Formula & Space group & System & Functional & Computed band gap [eV] & measured \\
\hline
rutile TiO2 & P42/mnm, tetragonal & (100) surface, film 11.5 angstroms in thickness & HSE06 & 3.6 & bulk TiO2 (rutile, P42/mnm): band gap = 3.0 eV \\
tungsten molybdenum sulfide WMoS4 & Pmma, orthorhombic & two-dimensional structure, number of layers: 4 & PBE0@PBE & 2.1 & WMoS4 (alloy, P63/mmc): optical gap = 1.87 eV (1 layer, reflectance contrast at room temperature) \\
Al4Sb3P & P-43m, cubic & - & PBE+SOC & 0.7 & - \\
indium gallium aluminum arsenide In2Ga2AlAs5 & R3m, rhombohedral & (11-20) surface, film 6.3 angstroms in thickness & HSEsol & 0.9 & - \\
Zn3WN4 & Pmn21 & - & HSE06@PBE & 3.9 & band gap = 4.0 eV (powder, diffuse reflectance) \\
NaCl-type LiBr & - & (001) surface, film 16.2 angstroms in thickness & HSE06@PBE & 6.1 & bulk LiBr (Fm-3m): band gap = 7.6 eV \\
In2SeS & Pmn21, orthorhombic & (100) surface, film 8.2 angstroms in thickness & HSE06@PBE & 2.0 & - \\
Ga2AlPAs2 & I-4m2 & - & HSE06@PBE & 2.1 & - \\
In3AlGa2Zn3O12 & Cm & - & r2SCAN & 1.8 & - \\
magnesium zinc oxide MgZnO2 & P3m1, trigonal & (11-20) surface, film 6.5 angstroms in thickness & HSE06 & 3.9 & MgZnO2 (alloy, P63mc): band gap = 4.5 eV (film) \\
rubidium bromide RbBr & Pm-3m, cubic & - & HSE06@PBE & 5.6 & RbBr (rocksalt, Fm-3m): band gap = 7.4 eV \\
SnPb3O4 & I4mm & - & HSE06@PBE & 1.6 & - \\
zinc cadmium sulfide ZnCdS2 & P-4m2, tetragonal & - & PBEsol & 1.4 & - \\
NaBi & - & (110) film, about 14 Å thick ({100} on the underlying cubic axes) & WC & 0.0 & - \\
indium gallium selenide InGaSe2 & R3m, rhombohedral & - & PBE+D3(BJ) & 0.3 & - \\
Nb2Mo3 intermetallic & C2/m, monoclinic & (001) surface, film 13.7 angstroms in thickness & optB88-vdW & 0.0 & - \\
cadmium mercury sulfide Cd2HgS3 & P3m1, trigonal & - & PBEsol0 & 1.8 & - \\
BPS4 & I-4 & (100) surface, 5.3 Å film & r2SCAN & 2.7 & bulk BPS4 (alloy, Ibam): band gap = 3.3 eV (UV-vis-NIR spectroscopy) \\
Pb2ZrSnO6 & Pmm2 & - & HSE06@PBE & 3.4 & - \\
LaSbTe & P4/nmm, tetragonal & (001) surface, film 9.4 angstroms in thickness & PBEsol & 0.0 & - \\
CdZnTe2 & R3m & (11-20) surface, 6.6 Å film & PBE0@PBE & 3.0 & - \\
PtNi3Al4 & Cmmm & (100) surface, 5.8 Å film & PBEsol & 0.0 & - \\
potassium cobalt manganese arsenide KCoMnAs2 & I-4m2, tetragonal & (100) surface, film 7.6 angstroms in thickness & LDA & 0.0 & - \\
scheelite ZrGeO4 & - & (001) surface, film 5.3 angstroms in thickness & HSE06@PBE & 5.6 & - \\
Cd5STe4 & R3m, rhombohedral & (11-20) surface, film 6.9 angstroms in thickness & PBE & 1.5 & - \\
calcium manganese germanide CaMn2Ge2 & I4/mmm, tetragonal & - & PBEsol & 0.0 & - \\
aluminum nitride AlN & - & (11-20) surface, film 9.4 angstroms in thickness & HSE03 & 3.9 & bulk AlN (hexagonal, P63mc): band gap = 5.9 eV (293 K) \\
SrAuSi3 & I4mm & (100) surface, 4.4 Å film & r2SCAN & 0.0 & bulk SrAuSi3 (I4mm): band gap = 0 eV (a metal, no gap) \\
monoclinic CrCl3 & - & - & HSE03 & 3.5 & optical gap = 3.1 eV (monoclinic layered, optical transmission) \\
Au & I4/mmm & (100) surface, 8.5 Å film & RPBE & 0.0 & bulk Au (Fm-3m): band gap = 0 eV (a metal, no gap) \\
Pt3SeS5 & - & two-dimensional structure & HSE06 & 2.6 & - \\
iridium selenide Ir2Se3 & Pbcn, orthorhombic & (010) surface, film 6.3 angstroms in thickness & PBEsol & 0.0 & - \\